{"compound": "monoclinic SnZnO2", "space_group": "Pm, No. 6", "method": "r²SCAN", "volume per atom [Å³ per atom]": 15.1}
{"compound": "monoclinic Sc3SbSeTe5", "space_group": "Cm, No. 8", "method": "PET-OMAD-S (machine-learned potential)", "remark": "without LO-TO splitting", "maximum zone-center phonon frequency (no LO-TO splitting) [1/cm]": 252}
{"compound": "tetragonal NbHfGe2O8", "space_group": "I-4m2, No. 119", "method": "PBE", "remark": "doubtful", "DOS within ~0.4 eV of EF [states/eV per atom]": 0.307}
{"compound": "monoclinic TaLiO3", "space_group": "C2/c, No. 15", "system": "-2% biaxial strain in the (100) plane", "lab value": "unstrained TaLiO3 (trigonal (3m), R3c): density = 7.46 g/cm³ (single crystal)", "method": "PBE", "a [angstrom]": 5.687, "cell length b [angstrom]": 8.695, "lattice parameter c [angstrom]": 9.783, "ρ_calc [g/cm³]": 6.490, "avg. NN distance rNN [angstrom]": 1.963, "shortest bond length from Li to its first coordination sphere [angstrom]": 1.967}
{"compound": "orthorhombic VWZr2O8", "space_group": "Cmmm, No. 65", "system": "-1.5% biaxial strain in the (001) plane", "method": "r²SCAN", "calculated VBM–CBM gap [eV]": 0.00}
{"compound": "CdI2-type PdTe2", "system": "-1% uniaxial strain along [1-100]", "method": "PBEsol", "DOS within ~0.2 eV of EF [states/eV per atom]": 0.491, "E(ε) − E(0) [meV per atom]": 0.508, "uniaxial stress (tension positive) [GPa]": -0.746}
{"compound": "CaSrHf2O6", "space_group": "Amm2", "method": "PBE", "mh* (harmonic average over directions) [m₀]": 1.567}
{"compound": "K2TaNbO6", "space_group": "Fm-3m", "method": "PBE", "formation energy from the elements [eV per atom]": -2.61}
{"compound": "orthorhombic Sn2NiCu3Ag2", "space_group": "Amm2, No. 38", "system": "-2% biaxial strain in the (001) plane", "method": "PBEsol", "maximum distance from Ni to its first-shell neighbors [angstrom]": 3.055, "strain perpendicular to the (001) plane [%]": 2.776}
{"compound": "Ga2PAs", "space_group": "Cm", "system": "+4.5% biaxial strain in the (001) plane", "method": "PBE", "volume per atom [Å³ per atom]": 23.6}
{"compound": "D022 Al3Mo", "system": "+1.6% uniaxial strain along [110]", "lab value": "unstrained Al3Mo (Cm): volume = 15.11 Å³/atom (diffraction)", "method": "EAM (force field)", "remark": "doubtful: it relaxed to a cell whose proportions differ from the given one's by over 8%", "volume per atom [Å³ per atom]": 17.1}
{"compound": "tetragonal NiCo5Mg2B2", "space_group": "P4/mbm, No. 127", "method": "PBE", "formation energy from the elements [eV per atom]": -0.15}